MACE-MPA-0 (machine-learned potential) run on LaMnSi2 (lanthanum manganese silicide) (space group P4/mmm) finished: enthalpy of formation = -0.26 eV per atom
r2SCAN run on HfZr2N3 (hafnium zirconium nitride) (space group P-3m1) (remark: doubtful: it includes the strain energy of another functional's geometry) finished: enthalpy of formation = -2.00 eV per atom
PBE run on Ga7AlP8 (gallium aluminum phosphide) (space group P3m1) (remark: doubtful: it includes the strain energy of another functional's geometry) finished: enthalpy of formation = -0.46 eV per atom
PET-OMAD-S (machine-learned potential) run on Mg4ZrSnSi2N8 (space group P1) finished: enthalpy of formation = -1.07 eV per atom
PBEsol run on Na2LiBi3S6 (sodium lithium bismuth sulfide) (space group P2/m) (remark: doubtful: it includes the strain energy of another functional's geometry) finished: enthalpy of formation = -0.70 eV per atom
PET-OMAD-S (machine-learned potential) run on InAl2AsSb2 (space group P3m1) finished: enthalpy of formation = -0.13 eV per atom
LAK run on Ta2NbC3 (tantalum niobium carbide) (space group Immm) (remark: doubtful: it includes the strain energy of another functional's geometry) finished: enthalpy of formation = -0.66 eV per atom
PBE run on NiCuSn2 intermetallic (space group Pnnm) finished: enthalpy of formation = -0.13 eV per atom
r2SCAN run on TaNbC (tantalum niobium carbide) (space group P-3m1) finished: enthalpy of formation = -0.68 eV per atom
PBE+D3(BJ) run on SnSi2GeSe8 (space group P2) (remark: doubtful: it includes the strain energy of another functional's geometry) finished: enthalpy of formation = -0.28 eV per atom
WC run on Al2Pt (space group P4/mmm) finished: enthalpy of formation = -0.59 eV per atom [expt.: Al2Pt (Fm-3m): formation enthalpy -252 kJ/mol, or -0.8706 eV/atom (quoted from the de Boer and Pretorius compilations)]
PET-OMat-S (machine-learned potential) run on CoPd2Fe (space group P4/mmm) finished: enthalpy of formation = -0.03 eV per atom
PBEsol run on NbWCr2N2 (niobium tungsten chromium nitride) (space group P4/nmm), P4/nmm-type order, 50% pairs of dissimilar atoms (remark: doubtful: it includes the strain energy of another functional's geometry) finished: enthalpy of formation = -0.59 eV per atom
PET-OMat-S (machine-learned potential) run on niobium(III) nitride (space group P63mc) finished: enthalpy of formation = -0.72 eV per atom [expt.: NbN (phase not stated): formation enthalpy -59 kcal/mol, or -1.28 eV/atom (298 K)]
AM05 run on Ag2In2Sn (space group Cm) (remark: doubtful: it includes the strain energy of another functional's geometry) finished: enthalpy of formation = 0.04 eV per atom
PBE run on Ca8ZnCdO10 (space group R-3m) finished: enthalpy of formation = -2.60 eV per atom
PBE run on MgZn3O4 (magnesium zinc oxide) (space group P3m1) finished: enthalpy of formation = -1.74 eV per atom
r2SCAN run on Ba2PbSnO6 (barium lead tin oxide) (space group P4/mmm) (remark: doubtful: it includes the strain energy of another functional's geometry) finished: enthalpy of formation = -2.19 eV per atom
PBE run on AlBSb2 (space group R3m) finished: enthalpy of formation = 0.28 eV per atom
LDA run on Pb3HfTi2O9 (lead hafnium titanium oxide) (space group Cm) (remark: doubtful: it includes the strain energy of another functional's geometry) finished: enthalpy of formation = -2.68 eV per atom
PBEsol run on Si5C3Ge2 (space group R3m) finished: enthalpy of formation = 0.24 eV per atom
LDA run on AuInSn intermetallic (space group Cm) finished: enthalpy of formation = -0.22 eV per atom
rVV10 run on Zr3S4Se2 (space group P-3m1) finished: enthalpy of formation = -1.57 eV per atom
PET-OMat-S (machine-learned potential) run on Fe4Co3Pt intermetallic (space group Cmmm) finished: enthalpy of formation = -0.06 eV per atom